DFT results

crystal, symmetry, method, result, measured
Ta2PdH2, "I4/mmm, #139", DFT-PBE, V/N 11.0 A^3/atom, -
FeHAs2O7, "P1, #1", r2SCAN+U, maximum on-site magnetic moment 3.99 μB; magnetic polarization J 0.00 T; energy change from FM to the most stable non-FM ordering -19 meV per magnetic atom, -
YbBrF, "P4/nmm, #129", "the Hubbard-I limit (on PBEsol, with multiplets scaled to measurement)", f-ion valence in the Hubbard-I approximation 2, -
La2CuCoO6, "R-3, #148", r2SCAN+rVV10, maximum on-site magnetic moment 0.83 μB; magnetic polarization J 0.21 T; energy change from FM to the most stable non-FM ordering 46 meV per magnetic atom, -
SrCa5Pb3, Imm2, DFT (r2SCAN), magnetization M 0.00 μB/atom, -
U2N2Te, "I4/mmm, #139", DFT (r2SCAN), E_f -1.67 eV/atom, -
3R-Ta2CS2, -, r2SCAN+D3, V/N 15.8 A^3/atom, -
CsAuTe, "Pmma, #51", hybrid DFT (HSE06), theoretical bandgap energy 1.78 eV, -
CsCoO2, Immm, r2SCAN+U, E_f -1.29 eV/atom, -
Na5TbW4O16, I41/a, r2SCAN+rVV10, incompressibility 60 GPa, -
Ta3B8, "Fmmm, #69", DFT (r2SCAN), E_f -0.61 eV/atom, -
MnBr2, "Cmcm, #63", r2SCAN+U+rVV10, V/N 27.8 A^3/atom, -
LuBiO2I2, "P4mm, #99", r2SCAN+rVV10, magnetization M 0.00 μB/atom, -
NaAg2F6, "P1, #1", DFT (r2SCAN), magnetization M 0.05 μB/atom, -
β-K2Te2, -, r2SCAN+rVV10, V/N 40.6 A^3/atom, volume = 42.70 Å³/atom (diffraction)
BiSbF6, "Cm, #8", PBE0, theoretical direct gap Eg^dir 7.07 eV; crystal density 5.45 g cm⁻³; energy above the lowest-energy combination of other phases 38 meV/atom, -